Al1 Y1 Zn1 (space group P63/mmc), -1.2% biaxial strain parallel to (0001) / vdW-DF-cx / calculated band gap: 0.00 eV
InPbSb (space group P63mc), +3% biaxial strain in the (0001) plane / r2SCAN+rVV10 (remark: doubtful) / average DOS within approximately ±0.2 eV of the Fermi level: 0.379 states/eV per atom
Mn1 Ni2 Pt1 (space group P4/mmm), at 2.5 gigapascals / r2SCAN / average DOS within approximately ±0.2 eV of the Fermi level: 0.503 states/eV per atom / mean Fermi velocity ⟨vF⟩: 4.902 10⁵ m/s / spin polarisation near the Fermi level: -13.01 % / largest single-site spin moment (m_max): 3.771 μB
B1 YN, (111) plane strained biaxially by -1.5%, remaining dimensions unchanged / WC (remark: doubtful: the gap is so narrow that the bands may be crossed or inverted) / calculated direct band gap: 0.358 eV [observed: unstrained YN (Fm-3m): smallest direct gap 1.45 eV (powder, optical absorption edge)]
Mg1 S6 Zn5 (space group C222), at the lattice parameters of MgCd5S6 / r2SCANh / calculated direct band gap: 2.598 eV
Br2 I1 Sn1 (space group C2/m) / MACE-MPA-0+D3(BJ) (machine-learned potential) / ΔEf: -0.83 eV atom⁻¹
ordered MoReS1.5Te2.5 (space group P3m1) / HSE03 / calculated band gap: 0.00 eV
Co3Ir2Si5 (space group C2/m), -0.8% uniaxial strain along [100] / PBEsol / atomic volume: 11.8 Å³/atom
La2Ag2AlInGa4 (space group Pmm2) / WC / calculated band gap: 0.00 eV
Mo1 Re1 Se8 V1 W1 (space group Pmm2) / LDA / average DOS within approximately ±0.4 eV of the Fermi level: 0.423 states/eV per atom
Sn2In2Te5 (space group P3m1), P3m1 order with 36% unlike pairs / r2SCAN+rVV10 / average DOS within approximately ±0.4 eV of the Fermi level: 0.297 states/eV per atom / total energy minus that of the P-3m1 configuration in which 29% of pairs are unlike: -2.202 meV/atom
C13H10N4Se5 (space group C2) / HSE06+D3(BJ) / calculated direct band gap: 1.409 eV / mh* (harmonic average over directions): 1.206 m0